First-principles data

- (100)-oriented orthorhombic Ni2GeSi surface (space group Pmn21), 5.1 Å film: PET-OMat-S (machine-learned potential) E_surf 1.48 J/m2
- B2 GdZn: SevenNet-l3i5 (machine-learned potential) atomic volume 23.7 Å^3/atom [observed: volume 23.68 Å³/atom (diffraction)]
- orthorhombic YNbB4 (space group Pmmm), tantalum dopant on a niobium site (Ta_Nb), 1 in 4: DFT (PBEsol) DOS within ~0.4 eV of EF 0.140 states/eV per atom
- (111)-oriented Cu3Au-type VPt3 surface, 6.8 Å film: DFT (PBE) magnetization M 0.22 Bohr magnetons per atom
- monoclinic NbSSe (space group Pm), neutral missing niobium atom (v_Nb) (next to 4 S and 2 Se), 36-atom cell, from the pure elements: PET-MAD-S 1.6 (machine-learned potential) (remark: doubtful: it includes the strain energy of another functional's geometry) formation energy E_f 5.21 eV
- tetragonal ThGeTe (space group I4/mmm), tin dopant on a germanium site (Sn_Ge), 25% Sn: DFT (r2SCAN) lattice parameter a 4.269 Å, c-axis length 18.46 Å, average bond length at the dopant site (8 nearest neighbors) 3.108 Å, volume change per atom 2.160 %
- (11-20)-oriented hexagonal HfGa surface (space group P-6m2), 10.9 Å film: DFT (PBE) DOS within ~0.2 eV of EF 0.822 states/eV per atom
- (001)-oriented tetragonal AuSn2 surface (space group I4/mmm), 19.4 Å film: DFT-LDA WF 4.56 eV
- α-TiNI (space group Pmmn), sheet, 3 layers: r2SCAN+rVV10 (remark: doubtful: the k-mesh, or the interpolation on it, may be too coarse) WF 5.43 eV
- (101)-oriented tetragonal MoNi surface (space group P4/mmm), 10.7 Å film: DFT (PBEsol) DOS within ~0.2 eV of EF 1.000 states/eV per atom
- CaFCl (space group P4/nmm), O substituting for F, under +0.75% of biaxial strain in the (001) plane, 25% O: DFT-LDA total magnetization of the cell 1 μB, maximum local spin moment 0.480 μB
- β-AlNi, gallium dopant on an aluminum site (Ga_Al), 1 in 16: DFT (r2SCAN) DOS within ~0.4 eV of EF 0.436 states/eV per atom
- Na2LiBi3S6 (space group C2/m): DFT (PBE) theoretical electronic band gap 1.43 eV
- tetragonal LaRhGe3 (space group I4mm), gallium dopant on a germanium site (Ga_Ge) (4-fold site), 1 in 15: DFT (r2SCAN) energy of substitution -0.14 eV
- CdIn2Se4 (space group P-42m): DFT (PBE) lattice parameter a 5.900 Å, c-axis length 6.096 Å, ρ 5.148 g cm⁻³, average distance from each atom to its closest neighbor 2.650 Å, mean separation ⟨d⟩ between indium and its 4 closest neighbors 2.643 Å [observed: a = 5.823 Å (298 K, a = c), density 5.54 g/cm³ (direct experimental density, not x-ray)]
- (101)-oriented tetragonal TlGaTe2 surface (space group I4/mcm), 10.5 Å film: PET-OMat-S (machine-learned potential) E_surf 0.23 J/m2
- elpasolite Rb2KGaF6 (space group Fm-3m), Tl substituting for K, 1 in 4: DFT (PBE) energy of substitution 2.39 eV
- CrMoAs2I2, atomically thin sheet: revPBE (remark: doubtful: the cells may differ in a second way, such as a distortion that only some of them made, so their differences needn't come from the stated change) magnetization M 0.45 Bohr magnetons per atom
- (001)-oriented B1 CaSe surface, 8.8 Å film: DFT (PBEsol) VBM depth below vacuum 4.77 eV
- alpha-SnO (space group P4/nmm), atomically thin sheet, 3 layers: DFT-LDA cleavage energy 0.58 J/m2
- RhCuAl4 (space group I422), (100) surface, 12.0 Å film: DFT (PBEsol) DOS within ~0.2 eV of EF 0.432 states/eV per atom
- bct C (space group I4/mmm), (101) surface, 6.5 Å film, hydrogen-capped: DFT-LDA E_vac − E_CBM 1.11 eV
- orthorhombic BaF2 (space group Pnma): DFT (PBEsol) (remark: doubtful: it includes the strain energy of another functional's geometry) enthalpy of formation -4.03 eV atom⁻¹ [observed: BaF2 (Fm-3m): formation enthalpy -287.9 kcal/mol (298 K)]
- (110)-oriented zinc-blende HfC surface, 7.1 Å film: DFT (PBEsol) E_vac − E_CBM 3.06 eV